When ScNi2In2 (space group P-3m1) is calculated with r2SCAN+rVV10, the net magnetic moment μ is 0.00 μB per atom.
We ran r2SCAN on the (130) surface of Zr4Ru (space group I4/m) and found that its E_surf is 1.76 J m⁻².
When SrGaGe (space group P63/mmc) is calculated with r2SCAN+rVV10, the volume is 24.5 Å^3/atom.
We ran BEEF-vdW on Sr2Nb5O9 (space group P4/mmm) and found that its net magnetic moment μ is 0.00 μB per atom.
We ran r2SCAN on CuHg2BSe4 (space group I-42m) and found that its net magnetic moment μ is 0.00 μB per atom.
We ran r2SCAN on ZnBeSe2 (space group I-42d) and found that its phononic thermal conductivity κph parallel to the crystallographic a axis at 300 K from the BTE at the r2SCAN level is 17.70 W m⁻¹ K⁻¹, its phonon thermal conductivity along b at 300 K from r²SCAN Boltzmann transport calculations is 17.70 W m⁻¹ K⁻¹, its κph ∥ c (300 K, BTE, r2SCAN) is 18.07 W m⁻¹ K⁻¹, its κ-weighted median phonon MFP (r2SCAN, BTE, 300 K) is 167.8 nm, its r2SCAN-BTE orientationally averaged lattice thermal conductivity at 300 K in the isotopically pure limit is 19.09 W m⁻¹ K⁻¹ and its 4-phonon to total scattering rate ratio for heat-carrying modes (phonon BTE, r2SCAN, 300 K) is 7.9 %.
We ran HSEsol on B1 calcium polonide and found that its net magnetic moment μ is 0.00 μB per atom.
We ran HSE06 on HgGa4P4Se (space group R3m) and found that its lattice contribution to the a-axis thermal conductivity at 300 K (HSE06 + BTE) is 7.93 W m⁻¹ K⁻¹, its κph,b (300 K, HSE06 BTE) is 7.93 W m⁻¹ K⁻¹, its phonon thermal conductivity along c at 300 K from Boltzmann transport calculations with the HSE06 hybrid functional is 1.67 W m⁻¹ K⁻¹, its κ-weighted median phonon MFP (HSE06, BTE, 300 K) is 31.1 nm, its κL,avg (300 K, isotopically pure, BTE, HSE06) is 6.03 W m⁻¹ K⁻¹ and its 4ph share of the total scattering rate of heat-carrying phonons at 300 K (HSE06 phonon BTE) is 13.9 %.
In experiments on Sn (I41/amd), the band gap is 0 eV (a metal, no gap). We ran r2SCAN+rVV10 on beta-Sn (space group I41/amd) and found that its theoretical energy band gap is 0.00 eV.
When the (0001) surface plane of Bi2Mg4O9 (space group P-3c1) is calculated with r2SCAN, the ionisation energy is 6.16 eV.
When CuGePS (space group R3m) is calculated with r2SCAN, the photon-energy span of the hyperbolic band is 0.00 eV, the metric chroma (C*) is 5, the L* is 64, the a* (redness/greenness) is -1, the CIELAB yellow-blue coordinate b* is -5 and the solar-weighted absorptance of a planar surface is 66 %.
We ran r2SCAN on K2VS2F (space group P-3m1) (remark: the magnetic order is undecided) and found that its net magnetic moment μ is 0.33 μB per atom.
When MgCdSe2 (space group P-4m2) is calculated with r2SCAN+rVV10, the ρ_calc is 4.50 g/cm³, the E_hull (compound itself excluded from the hull) is 14 meV/atom and the cohesive energy is 3.22 eV per atom.
When the (112) surface of ZnGa2GeN4 (space group I-42m) is calculated with r2SCAN+rVV10 (remark: may be polar), the E_surf is 2.75 J m⁻².
We ran linear response in r2SCAN on Zr3N2 (space group R-3c) and found that its electron-phonon coupling parameter λel-ph is 0.37.
We ran Meep, on r2SCAN with the gap of HSE06 on Ba2LuBiO6 (space group R-3) and found that its wire-grid ER (193 nm) is 1.2 dB and its TM transmittance of the wire grid at 193 nm is 91 %.
Experimentally, CaMoO4 (I41/a) has a thermal conductivity of 3.95 W/(m K) (in the basal plane, 295 K, quoted from Flournoy and Brixner 1965) and a thermal conductivity of 3.8 W/(m K) (tetragonal, along c, 300 K). We ran Boltzmann equation in PET-MAD, on a structure that the potential relaxed and DFT didn't on scheelite-type CaMoO4 (space group I41/a) (temperature: 300) and found that its ratio of coherences' conductivity κC to total lattice thermal conductivity at 300 K (Boltzmann equation, machine-learned force field) is 11.47 %, its τ_4ph⁻¹/τ_tot⁻¹ for heat-carrying phonons at T = 300 K (machine-learned potential, Boltzmann equation) is 6.3 %, its Λ at κ_cum/κL = 0.5 (MLP-based phonon BTE, 300 K) is 11.9 nm, its a-axis lattice thermal conductivity at 300 K (BTE, machine-learned potential) is 3.62 W m⁻¹ K⁻¹, its MLIP-based phonon thermal conductivity in the b direction at 300 K from Boltzmann transport theory is 3.62 W m⁻¹ K⁻¹ and its lattice contribution to the c-axis thermal conductivity at 300 K from Boltzmann transport theory with a machine learning potential (MLP) is 3.12 W m⁻¹ K⁻¹.
When ScV2O6 (space group Cm) is calculated with r2SCAN+U, the volume is 11.2 Å^3/atom.
When Cu3TaTe2Se2 (space group Cmm2) is calculated with perturbation theory (r2SCAN), the electronic dielectric constant supplied to AMSET is 7.8.
We ran HSE06 on BaPbHf2O6 (space group R3) and found that its volume is 14.5 Å^3/atom.
When NbMoTe4 (space group P-6m2) is calculated with r2SCAN, the energy width ΔE of the transparent range above the lowest plasmon resonance is 0.12 eV, the photon-energy span of the hyperbolic band is 0.03 eV, the metric chroma (C*) is 4, the L* is 72, the a* (redness/greenness) is -3 and the CIELAB yellow-blue coordinate b* is 2.
We ran isotropic Eliashberg theory in r2SCAN on CaCo2Si3 (space group Cmcm) and found that its superconducting Tc within the isotropic approximation to Eliashberg theory is 0.0 K.
When wurtzite-derived Mg2SbN3 is calculated with r2SCAN+rVV10, the shear modulus is 64 GPa and the elastic modulus is 164 GPa.
When KMgBi (space group P4/nmm) is calculated with r2SCAN+rVV10, the volume is 33.0 Å^3/atom.
When LiZn2F5 (space group C2/c) (temperature: 900, bands: hse06, carriers: electrons, doping: 19) is calculated with strained cells' levels (r2SCAN, without spin-orbit coupling), the electron deformation potential is 3.1 eV.
We ran r2SCAN on RaCa2Y6O12 (space group P-6) and found that its volume is 14.7 Å^3/atom.
When Cs7O2I3 (space group Cmmm) is calculated with r2SCAN+rVV10, the vertical energy gap from the conduction band edge to the next band up is 0.15 eV, the closest approach in energy of the top valence band to the next lower band around the VBM is 0.01 eV, the hole effective mass in the lightest direction is 0.41 mₑ, the splitting between the spin-up and spin-down valence band maxima is 0.00 eV and the energy separation between the highest and second-highest valence bands at the VBM k-point is 0.02 eV.
When CuNbO3 (space group R-3) is calculated with r2SCAN, the ΔEf is -2.07 eV per atom.
When NaCrGe2O6 (space group C2/c) (temperature: 300, mass of: Na, mass: 7.0) is calculated with Boltzmann equation in r2SCAN+U, with Na's mass set to 7, the average phonon linewidth-to-frequency ratio at 300 K from the r2SCAN+U Boltzmann transport equation with the mass of one element modified is 2.31 %, the interband tunnelling share of the lattice thermal conductivity at 300 K (Boltzmann equation, r²SCAN+U, modified mass for one element) is 8.13 %, the relative contribution of four-phonon processes to the scattering of heat-carrying modes at 300 K, from the r²SCAN+U Boltzmann transport equation with the atomic mass of one element modified is 17.5 % and the mean free path above which phonons carry half of the heat at 300 K (Boltzmann transport equation, r²SCAN+U, altered mass for one element) is 31.2 nm.
When NiMnSc2O6 (space group P2_1/c) (temperature: 300, mass of: Sc, mass: 88.9) is calculated with Boltzmann equation in r2SCAN+U, with Sc's mass set to 88.9, the average phonon linewidth-to-frequency ratio at 300 K from the r2SCAN+U Boltzmann transport equation with the mass of one element modified is 2.76 %, the interband tunnelling share of the lattice thermal conductivity at 300 K (Boltzmann equation, r²SCAN+U, modified mass for one element) is 13.67 %, the relative contribution of four-phonon processes to the scattering of heat-carrying modes at 300 K, from the r²SCAN+U Boltzmann transport equation with the atomic mass of one element modified is 14.9 % and the mean free path above which phonons carry half of the heat at 300 K (Boltzmann transport equation, r²SCAN+U, altered mass for one element) is 24.2 nm.
When BaSn2S3 (space group P2_1/m) is calculated with r2SCAN's bands fitted to HSE06's (with spin-orbit coupling), the E_CBM − E_VBM of the bands used (HSE06+SOC) is 1.83 eV.
When the (10-11) surface plane of Sc2TlC (space group P6_3/mmc) is calculated with r2SCAN+rVV10, the E_surf is 1.49 J m⁻².